When cadmium on the magnesium site in Mg2AuAg (P4/mmm) (1 in 16) is calculated with PET-OMat-S (machine-learned potential), the substitution energy E_sub is 0.52 eV. We ran r²SCAN on titanium on the scandium site (site 2 of 2) in Ba3Sc4O9 (R-3m) (1 in 12) and found that its net spin magnetic moment per cell is 1 μB and its largest single-site spin moment (m_max) is 0.629 μB. We ran r2SCAN+rVV10 on manganese on the indium site in indium monobismuthide (P4/nmm) (1 in 16) and found that its spin polarization ratio near the Fermi energy is 5.67 %, its net spin magnetic moment per cell is 4.613 μB and its largest single-site spin moment (m_max) is 4.537 μB. When the vacancy-ordered double perovskite rubidium hexachlorozirconate (111) surface (Fm-3m) (5.8 Å film) is calculated with LDA, the conduction band minimum below the vacuum level is 3.49 eV. We ran HSE06 on the Hf3RuPd2 (110) surface (P4/mmm) (6.8 Å film) and found that its computed energy band gap is 0.00 eV. In experiments on LaOBr (P4/nmm), the optical gap is 5.35 eV (powder, diffuse reflectance edge). When lanthanum oxide bromide (P4/nmm) is calculated with HSEsol, the computed energy band gap is 5.22 eV. When a neutral missing titanium atom (site 1 of 2) in Ti2NbSn (Ama2) (32-atom cell) is calculated with HSE06, the D(E) averaged from about 0.4 eV below to about 0.4 eV above EF is 0.891 states/eV per atom. When InSb3S6 (P21/m) is calculated with rVV10, the average electron effective mass is 0.39 m_0. We ran HSE06+D3(BJ) on Cu2Bi2O2SSe (P4mm) and found that its average electron effective mass is 0.32 m_0. We ran HSE12 on Co7Ni2Cu (P3m1) and found that its D(E) averaged from about 0.4 eV below to about 0.4 eV above EF is 0.259 states/eV per atom, its spin polarization ratio near the Fermi energy is -16.81 % and its largest single-site spin moment (m_max) is 2.221 μB. When ordered ZrTa0.5Nb1.5N (Imma) is calculated with HSE06, the heat of formation is -0.91 eV per atom. We ran r2SCAN+rVV10 on the (010) surface of HfTaNiSi2 (C2/m) (5.7 Å film) and found that its D(E) averaged from about 0.2 eV below to about 0.2 eV above EF is 0.762 states/eV per atom. We ran HSE06 on a neutral hafnium antisite on the ruthenium site (next to 6 Hf, 6 Ru and 2 Ta) in Hf5TaRu6 (Immm) (24-atom cell) and found that its D(E) averaged from about 0.4 eV below to about 0.4 eV above EF is 0.349 states/eV per atom. We ran PBEsol on HfTi2SiO8 (Imm2) and found that its computed minimum vertical band gap is 1.704 eV. We ran PBEsol on the chromium metal (111) surface (Pm-3n) (4.2 Å film) (remark: doubtful) and found that its D(E) averaged from about 0.2 eV below to about 0.2 eV above EF is 1.544 states/eV per atom, its spin polarization ratio near the Fermi energy is 12.28 % and its largest single-site spin moment (m_max) is 2.255 μB. We ran BEEF-vdW on ZrNi2Sn (Fm-3m) and found that its D(E) averaged from about 0.2 eV below to about 0.2 eV above EF is 0.594 states/eV per atom and its mean Fermi speed is 3.607 10⁵ m/s. We ran HSE06 on neutral interstitial vanadium in VRuCoSi3 (R3m) (24-atom cell) and found that its D(E) averaged from about 0.4 eV below to about 0.4 eV above EF is 0.311 states/eV per atom. We ran r²SCAN on a neutral nitrogen interstitial in ScTaFe4 (F-43m) (24-atom cell) and found that its D(E) averaged from about 0.4 eV below to about 0.4 eV above EF is 0.572 states/eV per atom, its spin polarization ratio near the Fermi energy is -3.31 %, its net spin magnetic moment per cell is 28.96 μB and its largest single-site spin moment (m_max) is 2.527 μB. We ran r2SCAN+rVV10 on cadmium on the vanadium site in TaVO5 (Pnma) (1 in 4) and found that its computed highest occupied to lowest unoccupied eigenvalue gap is 0.522 eV. We ran r²SCAN on copper on the platinum site (14-fold site) in Fe3Co3Pt2Ni2 (Pm) (1 in 6) and found that its D(E) averaged from about 0.4 eV below to about 0.4 eV above EF is 0.651 states/eV per atom, its spin polarization ratio near the Fermi energy is -60.52 %, its net spin magnetic moment per cell is 49.05 μB and its largest single-site spin moment (m_max) is 3.007 μB. When Sr2Zn6In (P-3m1) is calculated with HSE06, the computed energy band gap is 0.00 eV. When MgNi2H3 (Cmce) is calculated with PBEsol, the computed energy band gap is 0.00 eV. When the CoPt2Ge4 (110) surface (C2/m) (9.5 Å film) is calculated with rev-vdW-DF2, the work function Φ is 4.80 eV. When Ti8Fe3CoIn4 (P1) is calculated with HSE03 (remark: doubtful: it includes the strain energy of another functional's geometry), the mixing energy relative to Ti2CoIn and Ti2FeIn in the C2/m structure is 12.96 meV per atom. When Te substituting for I (site 1 of 2) in RbKSr2I6 (R3) (1 in 18) is calculated with PBEsol, the substitution energy E_sub is 2.60 eV. When the VMn2Al5 (100) surface (I4/mmm) (3.8 Å film) is calculated with PBEsol (remark: doubtful), the E_surf is 2.02 J/m². We ran B1WC on a neutral Xe interstitial in BaPbO3 (Imma) (30-atom cell) (remark: doubtful) and found that its computed widest DOS gap near the Fermi level EF is 0.616 eV. We ran r²SCAN on the ordered V2In0.5Al0.5C (11-20) surface (P-6m2) (4.4 Å film) and found that its D(E) averaged from about 0.2 eV below to about 0.2 eV above EF is 0.401 states/eV per atom. When cadmium on the magnesium site (next to 4 Pt and 4 Rh) in Mg3RhPt2 (P-3m1) (1 in 24) is calculated with TM, the D(E) averaged from about 0.4 eV below to about 0.4 eV above EF is 0.246 states/eV per atom. When chlorine on the tellurium site (4-fold site) in Sc4N2Te3 (Pnma) (1 in 12) is calculated with MS-PBEl (remark: doubtful: the moment doesn't fit the electron count, so bands are partly filled on this k-mesh), the net spin magnetic moment per cell is 0.621 μB and the largest single-site spin moment (m_max) is 0.100 μB. We ran PBEsol on a (100) film of HfPtPd2 (about 10 Å thick ({110} on the underlying tetragonal axes), with Ni for the outermost Pd) and found that its average nearest-neighbor distance ⟨dNN⟩ is 2.649 Å, its thickness between the outermost atoms is 7.646 Å and its shortest interatomic distance between a substituted site and the remainder of the film is 2.571 Å. When gallium on the tantalum site in TaSi4C5 (P3m1) (1 in 4) is calculated with r2SCAN-L (remark: doubtful: it includes the strain energy of another functional's geometry), the substitution energy E_sub is -0.30 eV.